Calculated properties

With MACE-MPA-0 (machine-learned potential), we obtain for ZnSnBi2 in Pmmn (-2% uniaxial strain along [001]) a volume of 28.2 Å³/atom.
With r2SCAN+D3(BJ), we obtain for ordered WReS2.5Te1.5 in P3m1 (+1% biaxial strain in the (0001) plane) a volume of 20.3 Å³/atom.
With HSE, we obtain for RhCu4Ag4 in I4/mmm a volume of 14.7 Å³/atom.
Calculations on Sc2MnAuC in P4/mmm with LDA (remark: not the ground state; doubtful) yield a volume of 14.5 Å³/atom.
Calculations on RbKAuAs in P2_1/m with PET-OMat-S (machine-learned potential) yield a volume of 32.9 Å³/atom.
With r2SCAN+D3(BJ), we obtain for Hf2ZrNbS8 in P3m1 (-1.6% uniaxial strain along [1-100]) a volume of 21.3 Å³/atom.
With MACE-MPA-0 (machine-learned potential), we obtain for Fe3Cu2 in R-3m (remark: not the ground state) a volume of 11.9 Å³/atom.
With HSE, we obtain for PtAl3 in P63/mmc a volume of 15.8 Å³/atom.
With PET-OMat-S (machine-learned potential), we obtain for Pd9AuSn2 in P4/mmm a volume of 16.3 Å³/atom.
Calculations on In4ZrTe4 in P-1 (+2% uniaxial strain along [001]) with GGA-PBEsol yield a volume of 30.3 Å³/atom.
Calculations on Ba3Ag2P4 in C2/m with r²SCAN yield a volume of 25.4 Å³/atom.
With GGA-PBEsol, we obtain for Co2CuNi2Al5 in Amm2 a volume of 11.7 Å³/atom.
Calculations on ordered Hg0.75Zn0.25S in Amm2 (Imm2 order) with r²SCAN yield a volume of 24.4 Å³/atom.
Calculations on AgPd2Zn in P4/mmm (started as Cmmm) with r²SCAN yield a volume of 15.1 Å³/atom.
With GGA-PBEsol, we obtain for ordered Sr0.25Ca0.75Po in Pm-3m (+0.5% biaxial strain in the (110) plane) a volume of 35.2 Å³/atom.
Calculations on TiPd2Ag4 in C2/m (at 20 GPa) with r²SCAN yield a volume of 14.6 Å³/atom.
In experiments on Ca2AuN (Cmcm), the volume is 19.89 Å³/atom (diffraction). With GGA-PBEsol, we obtain for Ca2AuN in Cmcm a volume of 19.2 Å³/atom.
Calculations on CaRhO6Br in P312 with HSE yield a volume of 12.2 Å³/atom.
Calculations on Mn3FePd2 in P4/mmm with PET-OMat-S (machine-learned potential) (remark: doubtful: it relaxed to a cell whose proportions differ from the given one's by over 8%) yield a volume of 14.0 Å³/atom.
Measurements on unstrained WAlO4 (C2/m) find a volume of 9.78 Å³/atom (diffraction). Calculations on WAlO4 in Cmmm (+0.75% biaxial strain in the (001) plane) with r2SCAN-L yield a volume of 10.1 Å³/atom.
Calculations on ordered Sn0.5Ge0.5Se0.5Te0.5 in R3m with GGA-PBEsol yield a volume of 26.4 Å³/atom.
Calculations on CuPtO3 in Cmmm with MACE-MPA-0 (machine-learned potential) yield a volume of 11.1 Å³/atom.
In the lab, Se (P21/c) at ambient pressure shows a volume of 28.47 Å³/atom (173 K, diffraction). With HSE06+D3(BJ), we obtain for Se in R-3m (at 8 GPa) a volume of 19.6 Å³/atom.
With GGA-PBEsol, we obtain for K2ScTlCl6 in R3 (R3 order with 30% unlike pairs) a volume of 30.4 Å³/atom.